Simulation summary

Task: estimate the rVV10 result for TcNiPdSe₆ (P312).
Answer: V/N 21 Å3/atom

Q: What does MACE-MPA-0 (machine-learned potential) give for InSn (P4/mmm) (pressure: 3 GPa) (remark: doubtful: it relaxed to a cell whose proportions differ from the given one's by over 8%)?
A: The V/N is 26 Å3/atom.

Q: What does r²SCAN give for HgPt₃Al₈ (Pm-3m)?
A: The V/N is 18 Å3/atom.

Task: estimate the BEEF-vdW result for MgCd2ZnTe4 (R3m).
Answer: V/N 35 Å3/atom

Q: What does HISS give for CaSc₂ZrO₆ (R-3)?
A: The V/N is 13 Å3/atom.

Task: estimate the PBEsol result for BeZnS₂ (Pmc2₁).
Answer: V/N 17 Å3/atom

Q: What does BLYP give for CoPtSi₄ (P4/mmm) (pressure: 12 GPa)?
A: The V/N is 14 Å3/atom.

Q: What does r²SCAN give for RuPt₅ (C2/m)?
A: The V/N is 15 Å3/atom.

Task: estimate the optB86b-vdW result for Ca₂BiSb₂ (Immm).
Answer: V/N 30 Å3/atom

Task: estimate the PBEsol result for CdHg₂Mg₂Te₅ (R3m).
Answer: V/N 34 Å3/atom

Q: What does TM give for Li2BeSnSe4 (I-4)?
A: The V/N is 22 Å3/atom.

Measurements on BaNbO3 (Pm-3m) find a volume of 13.18 Å³/atom (diffraction).
Task: estimate the LDA result for cubic perovskite BaNbO3 (Pm-3m).
Answer: V/N 13 Å3/atom